Task: estimate the r2SCAN result for NiCrF$_6$ (R-3) (cell parameters taken from NiMoF$_6$).
Answer: lowest Γ-point phonon frequency excluding acoustic modes (imaginary reported as negative) 109.7 1/cm

Task: estimate the HSE06 result for ScIr3 (Pm-3m) (on the lattice of TiIr3) (remark: without LO-TO splitting).
Answer: highest phonon wavenumber at q = 0 (without LO–TO splitting) 292 1/cm

Task: estimate the r2SCAN result for BaSrYAsO$_6$ (F-43m).
Answer: effective mass of electrons 0.51 m_e

Q: What does optB88-vdW give for LuAuGe (P6$_3$mc) (-2% strain applied along the [1-100] axis)?
A: The DOS near E$_F$ (about ±0.2 eV) is 0.181 states/eV per atom.

Task: estimate the PBEsol result for Sn$_4$S$_3$Se (Pmmm).
Answer: V/N 24.2 Å³/atom

Q: What does LDA give for YRhTe (F-43m) (biaxially strained by -2.4% in the (111) plane)?
A: The V/N is 21.2 Å³/atom.

Q: What does HSE06 give for YRh2Sn (I4/mmm)?
A: The Θ$_D$ (elastic) is 329.0 K.

In experiments on NbN (hexagonal epsilon-NbN, P63/mmc) at ambient pressure, the bulk modulus is 373.3 GPa (ceramic, 300 K, ultrasonic interferometry).
Task: estimate the r2SCAN result for WC-type NbN (7.5 GPa).
Answer: K$_0$ 364 GPa

Q: What does r2SCAN give for ScAlN$_2$ (Pmmn)?
A: The ΔH$_f$ is -1.76 eV atom⁻¹.

Task: estimate the HISS result for Nb$_2$B (R3m) (cell parameters taken from Zr$_2$B).
Answer: DOS near E$_F$ (about ±0.2 eV) 0.662 states/eV per atom

Task: estimate the r2SCAN+D3(BJ) result for Nb$_2$CSeTe (Cm).
Answer: V/N 18.3 Å³/atom

Q: What does r2SCAN give for TaWPd$_6$ (Cmmm)?
A: The V/N is 15.0 Å³/atom.